DFT results

crystal, space group, case, theory, remark, result, measured
Ga2BN3, "Imm2, no. 44", under 7.5 GPa, GAM, without LO-TO splitting, highest phonon wavenumber at q = 0 (without LO–TO splitting) 896 cm⁻¹, -
Cr3Se4, P-1, -, HSE, -, magnetic moment 0.00 μB/atom, -
silicon diphosphate, "P63/m, no. 176", +2% biaxial (0001) strain at constant perpendicular cell length, GGA-PBEsol, -, average electron effective mass 0.54 m_e, -
Au2InBi, P4/mmm, -, vdW-DF-C09, -, average DOS within approximately ±0.2 eV of the Fermi level 0.435 states/eV per atom; mean Fermi speed 9.911 10⁵ m/s, -
barium magnesium cadmium arsenide Ba2MgCdAs4, "I-4m2, no. 119", -, PET-MAD-S 1.6 (machine-learned potential), -, ΔE_f -0.91 eV per atom, -
Cu6GeO8, "Fm-3m, no. 225", under 6 GPa, optB88-vdW, -, cell volume per atom 12.3 Å^3/atom, -
Ga2CrTeO8, Cmmm, "+2.4% biaxial strain in the (001) plane, other dimensions held", GGA-PBEsol, -, magnetic moment 0.17 μB/atom, -
Ni3PdTi2HfAs4, "Pm, no. 6", -, MS-B86bl, -, ΔE_f -0.77 eV per atom, -
ReWZr2S8, P3m1, -, HSE06+D3(BJ), -, cell volume per atom 18.9 Å^3/atom, -
In3CuAs2S2, "P-4m2, no. 115", -, GGA-PBEsol, -, cell volume per atom 24.3 Å^3/atom, -
Al2Cu2PtIrTi2, "P-4m2, no. 115", -, optB88-vdW, -, average DOS within approximately ±0.2 eV of the Fermi level 0.638 states/eV per atom, -
TaFeNi2 intermetallic, "I4/mmm, no. 139", -, BEEF-vdW, -, ΔE_f -0.21 eV per atom, -
HT-lithium cobalt dioxide, -, -, GW (G0W0 from PBE), -, calculated smallest direct gap 2.098 eV, -
Sc2RuCu intermetallic, "Fm-3m, no. 225", -, HISS, -, average DOS within approximately ±0.2 eV of the Fermi level 0.478 states/eV per atom; mean Fermi speed 6.525 10⁵ m/s; modulus of rigidity (Hill average) 52.46 GPa; VRH Young's modulus 138.1 GPa; elastic tensor component C11 187.9 GPa; elastic tensor component C12 94.33 GPa, -
molybdenum manganese arsenide MoMnAs, "P-43m, no. 215", "+1.5% strain along the [110] axis, no transverse cell relaxation", r²SCAN, -, average DOS within approximately ±0.4 eV of the Fermi level 0.409 states/eV per atom; strain energy per atom 3.041 meV atom⁻¹; stress along the uniaxial loading direction (positive for tension) 4.164 GPa, -
HfTi5Ga4 intermetallic, "P4/m, no. 83", -, r²SCAN, -, average DOS within approximately ±0.2 eV of the Fermi level 1.022 states/eV per atom, -
Mo2Ni7 intermetallic, "C2/m, no. 12", -, DFT-LDA, -, R at 589 nm 69.25 %; index of refraction at 589 nm 3.306; extinction coefficient at 589 nm 4.947; index of refraction at 193 nm 0.979; extinction coefficient at 193 nm 1.895, -
hafnium palladium silicide Hf2PdSi2, "P4/mbm, no. 127", -, r²SCAN, -, ΔE_f -0.88 eV per atom, -
V2FeIr3 intermetallic, "Cmmm, no. 65", -, PBEsol+SOC, doubtful, magnetic moment 0.10 μB/atom, -
SnGe3Si6, "R3m, no. 160", -, DFT-LDA, -, cell volume per atom 21.4 Å^3/atom, -
SnSr2O2S2, "C2/m, no. 12", -, r²SCAN, -, cell volume per atom 20.0 Å^3/atom, -
PuGa intermetallic, "I4/mmm, no. 139", -, PET-OMat-S (machine-learned potential), -, cell volume per atom 21.8 Å^3/atom, -
NbMnRhAl intermetallic, "F-43m, no. 216", -, OFR2, -, cell volume per atom 13.8 Å^3/atom, -
cubic perovskite lead metastannate, -, -, GW (G0W0 from r2SCAN), -, calculated E_g 2.96 eV, "PbSnO3 (Fd-3m): band gap 2.8 eV (powder, UV-vis diffuse reflectance)"